{"compound": "YRh2GaGe", "space_group": "P4/nmm", "method": "DFT (PBEsol)", "C33 [GPa]": 197.9, "C44 [GPa]": 42.58, "isotropic Poisson ratio (VRH)": 0.380, "longitudinal sound speed in the polycrystalline material [km/s]": 4.908, "aggregate shear-wave velocity VS [km/s]": 2.159, "θD from the mean sound velocity [K]": 281.0}
{"compound": "AgGaS2", "space_group": "P3m1", "method": "DFT (PBEsol)", "C33 [GPa]": 193.4, "C44 [GPa]": 17.23, "isotropic Poisson ratio (VRH)": 0.364, "longitudinal sound speed in the polycrystalline material [km/s]": 4.667, "aggregate shear-wave velocity VS [km/s]": 2.161, "θD from the mean sound velocity [K]": 274.7, "experimental value": "AgGaS2 (I-42d): Poisson's ratio 0.37, Debye temperature 255 K (T → 0 K)"}
{"compound": "pseudocubic CdIn2Se4", "system": "in the MgIn2Se4 lattice", "method": "DFT (PBEsol)", "C33 [GPa]": 43.51, "C44 [GPa]": 22.40, "isotropic Poisson ratio (VRH)": 0.297, "longitudinal sound speed in the polycrystalline material [km/s]": 3.206, "aggregate shear-wave velocity VS [km/s]": 1.723, "θD from the mean sound velocity [K]": 189.0}
{"compound": "CaIr2Pb7", "space_group": "I4/mmm", "method": "DFT (PBEsol)", "C33 [GPa]": 87.52, "C44 [GPa]": 13.83, "isotropic Poisson ratio (VRH)": 0.384, "longitudinal sound speed in the polycrystalline material [km/s]": 2.736, "aggregate shear-wave velocity VS [km/s]": 1.188, "θD from the mean sound velocity [K]": 135.5}
{"compound": "BeCP2", "space_group": "I-42d", "method": "DFT (PBEsol)", "C33 [GPa]": 169.2, "C44 [GPa]": 16.97, "isotropic Poisson ratio (VRH)": 0.323, "longitudinal sound speed in the polycrystalline material [km/s]": 6.033, "aggregate shear-wave velocity VS [km/s]": 3.086, "θD from the mean sound velocity [K]": 386.8}
{"compound": "RbBeP", "space_group": "P63/mmc", "method": "HSE06 hybrid DFT", "C33 [GPa]": 87.00, "C44 [GPa]": 21.06, "isotropic Poisson ratio (VRH)": 0.198, "longitudinal sound speed in the polycrystalline material [km/s]": 5.478, "aggregate shear-wave velocity VS [km/s]": 3.363, "θD from the mean sound velocity [K]": 392.4}
{"compound": "ScSe", "space_group": "P6_3/mmc", "system": "in the ScTe lattice", "method": "DFT (PBEsol)", "C33 [GPa]": 72.46, "C44 [GPa]": 33.26, "isotropic Poisson ratio (VRH)": 0.152, "longitudinal sound speed in the polycrystalline material [km/s]": 4.062, "aggregate shear-wave velocity VS [km/s]": 2.602, "θD from the mean sound velocity [K]": 293.2}
{"compound": "Ti3Te4", "space_group": "P6_3/m", "method": "DFT-LDA", "C33 [GPa]": 106.8, "C44 [GPa]": 54.85, "isotropic Poisson ratio (VRH)": 0.215, "longitudinal sound speed in the polycrystalline material [km/s]": 4.142, "aggregate shear-wave velocity VS [km/s]": 2.496, "θD from the mean sound velocity [K]": 282.2}
{"compound": "TaNi2Al5", "space_group": "I4/mmm", "system": "at 6 GPa", "method": "HSE06 hybrid DFT", "C33 [GPa]": 281.8, "C44 [GPa]": 127.3, "isotropic Poisson ratio (VRH)": 0.248, "longitudinal sound speed in the polycrystalline material [km/s]": 6.839, "aggregate shear-wave velocity VS [km/s]": 3.962, "θD from the mean sound velocity [K]": 552.8}
{"compound": "CdPbP2", "space_group": "P-4m2", "method": "DFT (PBEsol)", "C33 [GPa]": 75.53, "C44 [GPa]": 32.92, "isotropic Poisson ratio (VRH)": 0.321, "longitudinal sound speed in the polycrystalline material [km/s]": 3.841, "aggregate shear-wave velocity VS [km/s]": 1.974, "θD from the mean sound velocity [K]": 220.7}
{"compound": "Ru2AgNiAl4", "space_group": "P4mm", "method": "HSE06 hybrid DFT", "C33 [GPa]": 192.3, "C44 [GPa]": 90.32, "isotropic Poisson ratio (VRH)": 0.269, "longitudinal sound speed in the polycrystalline material [km/s]": 6.115, "aggregate shear-wave velocity VS [km/s]": 3.439, "θD from the mean sound velocity [K]": 476.7}
{"compound": "B8 BaO", "method": "DFT-LDA", "C33 [GPa]": 180.9, "C44 [GPa]": 31.00, "isotropic Poisson ratio (VRH)": 0.322, "longitudinal sound speed in the polycrystalline material [km/s]": 4.441, "aggregate shear-wave velocity VS [km/s]": 2.276, "θD from the mean sound velocity [K]": 281.6, "experimental value": "BaO (Fm-3m): Poisson's ratio 0.297 (isotropic average of measured elastic constants); BaO (rock salt, Fm-3m): longitudinal speed of sound 4.528 km/s (296 K, adiabatic, Hill average of single-crystal constants, ultrasonic pulse), transverse speed of sound 2.43 km/s (298 K, adiabatic, Hill average of single-crystal constants, ultrasonic pulse), Debye temperature 290.9 K (298 K, from elastic constants, Hill average of single-crystal elastic constants, ultrasonic pulse)"}
{"compound": "Ir2Pt7", "space_group": "P-31m", "method": "DFT (PBEsol)", "C33 [GPa]": 466.4, "C44 [GPa]": 99.56, "isotropic Poisson ratio (VRH)": 0.355, "longitudinal sound speed in the polycrystalline material [km/s]": 4.497, "aggregate shear-wave velocity VS [km/s]": 2.132, "θD from the mean sound velocity [K]": 290.8}
{"compound": "Pt2Ni3Pb4", "space_group": "P3m1", "system": "in the Pt2Ni3Sn4 lattice", "method": "r2SCAN meta-GGA", "C33 [GPa]": 273.1, "C44 [GPa]": 63.95, "isotropic Poisson ratio (VRH)": 0.362, "longitudinal sound speed in the polycrystalline material [km/s]": 4.081, "aggregate shear-wave velocity VS [km/s]": 1.897, "θD from the mean sound velocity [K]": 245.3}
{"compound": "TaPbSe2", "space_group": "P6_3/mmc", "method": "DFT (PBEsol)", "C33 [GPa]": 161.5, "C44 [GPa]": 6.22, "isotropic Poisson ratio (VRH)": 0.341}
{"compound": "BaMgAg2Ta2O8", "space_group": "P-3", "method": "DFT (PBEsol)", "C33 [GPa]": 131.8, "C44 [GPa]": 28.58, "isotropic Poisson ratio (VRH)": 0.351, "longitudinal sound speed in the polycrystalline material [km/s]": 4.283, "aggregate shear-wave velocity VS [km/s]": 2.051, "θD from the mean sound velocity [K]": 282.5}
{"compound": "La2In2Ge2O", "space_group": "I4/mmm", "system": "on the lattice of La2Y2Ge2O", "method": "DFT (PBEsol)", "C33 [GPa]": 104.1, "C44 [GPa]": 21.99, "isotropic Poisson ratio (VRH)": 0.260, "longitudinal sound speed in the polycrystalline material [km/s]": 3.906, "aggregate shear-wave velocity VS [km/s]": 2.225, "θD from the mean sound velocity [K]": 256.7}
{"compound": "MgY2GaO", "space_group": "P4/mmm", "method": "DFT (PBEsol)", "C33 [GPa]": 116.9, "C44 [GPa]": 66.58, "isotropic Poisson ratio (VRH)": 0.247, "longitudinal sound speed in the polycrystalline material [km/s]": 5.508, "aggregate shear-wave velocity VS [km/s]": 3.193, "θD from the mean sound velocity [K]": 398.2}
{"compound": "Ca5In4Al", "space_group": "P4/mmm", "system": "in the Ca5Mg4Al lattice", "method": "r2SCAN meta-GGA", "C33 [GPa]": 38.03, "C44 [GPa]": 31.77, "isotropic Poisson ratio (VRH)": 0.215, "longitudinal sound speed in the polycrystalline material [km/s]": 3.714, "aggregate shear-wave velocity VS [km/s]": 2.238, "θD from the mean sound velocity [K]": 236.9}
{"compound": "Mg2ZrCu4Ge", "space_group": "P4/mmm", "method": "DFT (PBEsol)", "C33 [GPa]": 147.7, "C44 [GPa]": 65.18, "isotropic Poisson ratio (VRH)": 0.286, "longitudinal sound speed in the polycrystalline material [km/s]": 5.066, "aggregate shear-wave velocity VS [km/s]": 2.775, "θD from the mean sound velocity [K]": 373.0}
{"compound": "Ca2ScAg4Ge3", "space_group": "P-4m2", "method": "HSE06 hybrid DFT", "C33 [GPa]": 104.6, "C44 [GPa]": 26.79, "isotropic Poisson ratio (VRH)": 0.337, "longitudinal sound speed in the polycrystalline material [km/s]": 4.034, "aggregate shear-wave velocity VS [km/s]": 2.002, "θD from the mean sound velocity [K]": 240.9}
{"compound": "Mg4MnSe4Te", "space_group": "I-4", "method": "r2SCAN meta-GGA", "C33 [GPa]": 59.65, "C44 [GPa]": 23.47, "highest spin magnetic moment among all atomic sites [μB]": 4.475, "isotropic Poisson ratio (VRH)": 0.347, "longitudinal sound speed in the polycrystalline material [km/s]": 4.382, "aggregate shear-wave velocity VS [km/s]": 2.121}
{"compound": "KLuO2", "space_group": "P63/mmc", "system": "at 10 GPa", "method": "PBEsol+D3(BJ)", "C33 [GPa]": 238.9, "C44 [GPa]": 69.49, "isotropic Poisson ratio (VRH)": 0.269, "longitudinal sound speed in the polycrystalline material [km/s]": 5.753, "aggregate shear-wave velocity VS [km/s]": 3.232, "θD from the mean sound velocity [K]": 450.8}
{"compound": "In2GaBP4", "space_group": "I-42m", "system": "in the In2GaBAs4 lattice", "method": "r2SCAN meta-GGA", "C33 [GPa]": 105.1, "C44 [GPa]": 53.04, "isotropic Poisson ratio (VRH)": 0.153, "longitudinal sound speed in the polycrystalline material [km/s]": 5.252, "aggregate shear-wave velocity VS [km/s]": 3.361, "θD from the mean sound velocity [K]": 387.9}
{"compound": "Pt2Ag3", "space_group": "I4/mmm", "system": "in the Pt2Pd3 lattice", "method": "DFT (PBEsol)", "C33 [GPa]": 308.1, "C44 [GPa]": 109.8, "isotropic Poisson ratio (VRH)": 0.376, "longitudinal sound speed in the polycrystalline material [km/s]": 4.700, "aggregate shear-wave velocity VS [km/s]": 2.092, "θD from the mean sound velocity [K]": 286.9}
{"compound": "Cd4HgZnS6", "space_group": "P3m1", "system": "in the Cd4HgZnSe6 lattice", "method": "DFT (PBEsol)", "C33 [GPa]": 70.34, "C44 [GPa]": 18.03, "isotropic Poisson ratio (VRH)": 0.247, "longitudinal sound speed in the polycrystalline material [km/s]": 3.570, "aggregate shear-wave velocity VS [km/s]": 2.070, "θD from the mean sound velocity [K]": 227.3}
{"compound": "NiAgCu2In2", "space_group": "P3m1", "method": "HSE06 hybrid DFT", "C33 [GPa]": 202.9, "C44 [GPa]": 25.26, "isotropic Poisson ratio (VRH)": 0.364, "longitudinal sound speed in the polycrystalline material [km/s]": 4.008, "aggregate shear-wave velocity VS [km/s]": 1.853, "θD from the mean sound velocity [K]": 248.7}
{"compound": "Y4BiS3", "space_group": "I4/mmm", "method": "HSEsol", "C33 [GPa]": 235.0, "C44 [GPa]": 27.14, "isotropic Poisson ratio (VRH)": 0.282, "longitudinal sound speed in the polycrystalline material [km/s]": 5.017, "aggregate shear-wave velocity VS [km/s]": 2.766, "θD from the mean sound velocity [K]": 322.4}
{"compound": "CsCdCl2Br", "space_group": "P4/mmm", "method": "DFT (PBEsol)", "C33 [GPa]": 60.15, "C44 [GPa]": 11.10, "isotropic Poisson ratio (VRH)": 0.304, "longitudinal sound speed in the polycrystalline material [km/s]": 3.492, "aggregate shear-wave velocity VS [km/s]": 1.854, "θD from the mean sound velocity [K]": 198.9}
{"compound": "LiAgAlGaS4", "space_group": "I-4", "method": "HSE06 hybrid DFT", "C33 [GPa]": 73.74, "C44 [GPa]": 33.74, "isotropic Poisson ratio (VRH)": 0.313, "longitudinal sound speed in the polycrystalline material [km/s]": 5.072, "aggregate shear-wave velocity VS [km/s]": 2.648, "θD from the mean sound velocity [K]": 320.9}
{"compound": "CaNiF6", "space_group": "R-3", "method": "PBEsol+U", "C33 [GPa]": 81.88, "C44 [GPa]": 34.04, "isotropic Poisson ratio (VRH)": 0.328, "longitudinal sound speed in the polycrystalline material [km/s]": 4.745, "aggregate shear-wave velocity VS [km/s]": 2.399, "θD from the mean sound velocity [K]": 348.9}
{"compound": "TaTiW2Co8", "space_group": "P3m1", "method": "DFT (PBEsol)", "C33 [GPa]": 492.0, "C44 [GPa]": 83.13, "isotropic Poisson ratio (VRH)": 0.315, "longitudinal sound speed in the polycrystalline material [km/s]": 5.958, "aggregate shear-wave velocity VS [km/s]": 3.099, "θD from the mean sound velocity [K]": 453.9}